Computed values

At the LDA level, a neutral vacancy on the As sublattice (VAs) (site 2 of 6) in Ga7AlAs8 (Cm, no. 8) (32-atom supercell) shows a calculated electronic gap between occupied and empty levels of 0.000 eV. At the WC level, the B2 cobalt aluminide (110) surface (Pm-3m, no. 221) (film thickness 16.2 Å) (remark: doubtful: it includes the strain energy of another functional's geometry) shows a surface energy σ of 2.37 J/m2. According to PBE, the copper (110) surface (film thickness 6.2 Å) has a DOS within ~0.2 eV of EF of 0.282 states/eV per atom. At the PBE+D3(BJ) level, a neutral In vacancy (site 2 of 4) in In4Se3S (P3m1) (32-atom cell, from the pure elements) shows a formation energy E_f of 2.46 eV. At the MACE-MPA-0 (machine-learned potential) level, the (010) surface of CoFe (P21/m) (4.0 Å film) shows a surface energy σ of 2.25 J/m2. According to MACE-MPA-0 (machine-learned potential), a Ge atom occupying a N lattice site (GeN) (site 2 of 5) in Ga6N5P (P3m1, no. 156) (substituted fraction x = 1/15) has a substitution energy of 3.97 eV. According to PBEsol, a Zr atom occupying a Hf lattice site (ZrHf) in a sheet of SnGeHf2O6 (substituted fraction x = 1/6) (remark: doubtful) has an electron affinity χ of 2.90 eV. At the PBE level, the InSn (110) surface (P4/mmm, no. 123) (film thickness 11.7 Å) shows a DOS within ~0.2 eV of EF of 0.519 states/eV per atom. According to PBE, a Fe atom occupying a Ru lattice site (FeRu) in marcasite-type ruthenium ditelluride (substituted fraction x = 1/8) (remark: doubtful) has a substitution energy of 0.49 eV. According to LAK, the (110) surface of NbN (I41md) (7.1 Å film) (remark: doubtful: it includes the strain energy of another functional's geometry) has a surface energy σ of 2.47 J/m2. According to RPBE, the (11-20) surface of SiGe (P3m1) (7.9 Å film, hydrogen-capped) has an E_vac − E_VBM of 4.55 eV. At the PBEsol level, a neutral Ga vacancy (site 1 of 2) in In2Ga2AlP5 (Cm) (30-atom cell) shows a net spin magnetisation per cell of 1.012 Bohr magnetons and a max. atomic spin moment ms of 0.115 Bohr magnetons. According to r²SCAN, a neutral vacancy on the Hf sublattice (VHf) (site 2 of 2) in Hf5ZrN6 (P31m, no. 157) (36-atom cell, chemical potentials of the pure elements) (remark: doubtful: it includes the strain energy of another functional's geometry) has a formation energy E_f of 3.70 eV. At the LDA level, the (110) surface of NiCuSe2S2 (P2/m) (8.7 Å film) shows a calculated band-gap energy of 0.00 eV. At the HSE06 level, an ultrathin sheet of germanium monosulfide shows a calculated band-gap energy of 2.37 eV. According to PBEsol, Al2InGaTe4 (I222, no. 23) (remark: doubtful: the cell and its end members may not have kept one structure) has a mixing energy relative to In3GaTe4 and Al3GaTe4 in the I422 structure of 55.37 meV atom⁻¹. According to r²SCAN, Bi substituting for Sn in SnGe2O6 (C2/c) (1 in 4) has a net spin magnetisation per cell of 1 Bohr magnetons and a max. atomic spin moment ms of 0.185 Bohr magnetons. According to PBE, rhombohedral perovskite lanthanum aluminate has an ε(0) of 29.4. As measured, LaAlO3 (R-3c) has a static permittivity of 23.4 (rhombohedral perovskite, ceramic, 298 K, microwave frequency). According to PBEsol, WSn2 (P6222) has a calculated band-gap energy of 0.00 eV. According to r2SCAN+SOC, an As atom occupying a Ge lattice site (AsGe) (site 4 of 4) in Si3CGe2 (Cm, no. 8) (8.33% As substitution) has a DOS within ~0.4 eV of EF of 0.101 states/eV per atom. At the PBEsol level, a Cd atom occupying an Ag lattice site (CdAg) (site 1 of 2) in Ag2O8IBr (I-4, no. 82) (25% Cd substitution) shows a cell parameter a of 5.143 Å, a cell length c of 12.19 Å, an average bond length at the dopant site (8 nearest neighbors) of 2.503 Å and an atomic volume change ΔΩ/Ω0 of -0.592 %. At the HSE06@PBE level, the rock-salt lithium bromide (001) surface (Fm-3m, no. 225) (film thickness 13.5 Å) shows an E_vac − E_VBM of 7.37 eV. At the vdW-DF-C09 level, a C atom occupying a P lattice site (CP) in Y2PF3 (Cmmm, no. 65) (substituted fraction x = 1/4) shows a net spin magnetisation per cell of 1 Bohr magnetons and a max. atomic spin moment ms of 0.808 Bohr magnetons. At the r2SCAN+rVV10 level, Ga5AsSb4 (Cm, no. 8) shows a calculated band-gap energy of 0.38 eV. Measurements on GaAs0.2Sb0.8 (alloy, F-43m) find a band gap of 0.68 eV (polycrystal, 300 K, optical). According to HSE06@PBE, a (001)-oriented surface of stishovite (silica) (film thickness 16.2 Å) has a calculated Eg^dir of 4.401 eV. In the lab, bulk SiO2 (P42/mnm) shows an optical gap of 8.75 eV (single crystal, 290 K, optical absorption threshold). According to PBEsol, Pb2CGe (R3m, no. 160) has a DOS within ~0.4 eV of EF of 0.260 states/eV per atom. At the PBE+D3(BJ) level, a Cr atom occupying a Ta lattice site (Cr_Ta) in TaVS4 (P-6m2, no. 187) (substituted fraction x = 1/4) shows a cell parameter a of 3.205 Å, a cell length c of 11.75 Å, an average bond length at the dopant site (6 nearest neighbors) of 2.358 Å and an atomic volume change ΔΩ/Ω0 of -2.085 %. According to PBE, AgIn (P3m1) has a cell parameter a of 3.187 Å, a cell length c of 9.988 Å, a crystallographic density Dx of 8.419 g/cm^3, a mean nearest-neighbor separation of 2.973 Å and a closest atom–atom distance of 2.892 Å. According to rev-vdW-DF2, WMo3SeSTe6 (Pm) (remark: doubtful) has an effective mass of electrons of 0.52 m_e. According to PBEsol, SnSiO4 (C2221, no. 20) has a cell parameter a of 7.208 Å, a length of lattice vector b of 7.238 Å, a cell length c of 7.476 Å, a crystallographic density Dx of 3.590 g/cm^3, a mean nearest-neighbor separation of 1.688 Å and a closest atom–atom distance of 1.636 Å. According to PBEsol, the TiGeO4 (010) surface (Cmmm, no. 65) (film thickness 12.9 Å) has an E_vac − E_VBM of 7.79 eV. At the MACE-MPA-0 (machine-learned potential) level, KAgIn2Se4 (I-4, no. 82) shows a maximum phonon frequency at Γ (simulation cell) of 199.1 cm⁻¹.